Calculated properties

As measured, Li2ThN2 (P-3) has a volume of 13.11 Å³/atom (diffraction). Within r2SCAN, Li2ThN2 (P-3m1) is found to have a cell volume per atom of 13.0 Å^3/atom.

Within r²SCAN with the coupling to phonons, SnAgAc (P6<sub>3</sub>/mmc) is found to have a linear specific heat coefficient at the r2SCAN level of 0.98 mJ/(mol K²).

Within r²SCAN+rVV10, AuCuBr<sub>4</sub> (P4<sub>2</sub>/m) is found to have a formation energy per atom of -0.26 eV/atom.

CaOs2Si2 (I4/mmm) was studied in r2SCAN, where its D<sub>calc</sub> equals 9.33 g/cm^3, its energy relative to competing phases equals -55 meV per atom, its energy of cohesion equals 6.12 eV/atom and its DOS at the Fermi level equals 0.43 per eV per atom.

TaInS<sub>2</sub> (P-6m2) was studied in linear response in r²SCAN, where its λ equals 0.56.

In<sub>2</sub>BaP<sub>2</sub> (P6<sub>3</sub>/mmc) (temperature: 300) was studied in Boltzmann equation in PET-MAD, on a structure that the potential relaxed and DFT didn't, where its mean lattice thermal conductivity κ<sub>L</sub> at 300 K (BTE, machine learning potential) equals 7.54 W m-1 K-1, its MLIP-BTE lattice thermal conductivity κ<sub>L</sub> in the best-conducting direction at 300 K equals 8.69 W m-1 K-1, its min. principal κ<sub>L</sub> (300 K, BTE, MLIP) equals 5.24 W m-1 K-1, its max/min LTC anisotropy at 300 K (MLIP-BTE) equals 1.66, its average isotopically pure lattice thermal conductivity at 300 K (BTE, machine-learning potential) equals 7.59 W m-1 K-1 and its mean relative phonon linewidth at 300 K (BTE, machine-learning potential) equals 1.1 %.

LaI<sub>5</sub> (P2<sub>1</sub>/m) was studied in r²SCAN+rVV10, where its DOS effective mass of electrons m<sub>de</sub> equals 3.21 m0, its effective electron mass m<sub>n</sub>* in the direction of lowest mass equals 0.57 m0, its electron effective mass in the heaviest direction equals 22.17 m0, its interband spacing to the next-higher band at the electron band edge equals 1.34 eV, its hole DOS mass equals 1.28 m0 and its m<sub>h</sub>* along the lightest direction equals 0.33 m0.

Within r2SCAN, RhAgS<sub>2</sub> (R-3m) is found to have an effective electron mass m<sub>n</sub>* in the direction of lowest mass of 0.28 m0, an electron effective mass in the heaviest direction of 0.34 m0, a DOS effective mass of electrons m<sub>de</sub> of 1.07 m0, an interband spacing to the next-higher band at the electron band edge of 2.13 eV, a minimum interband spacing to the next-higher band over near-edge electron states of 1.91 eV and a m<sub>h</sub>* along the lightest direction of 0.90 m0.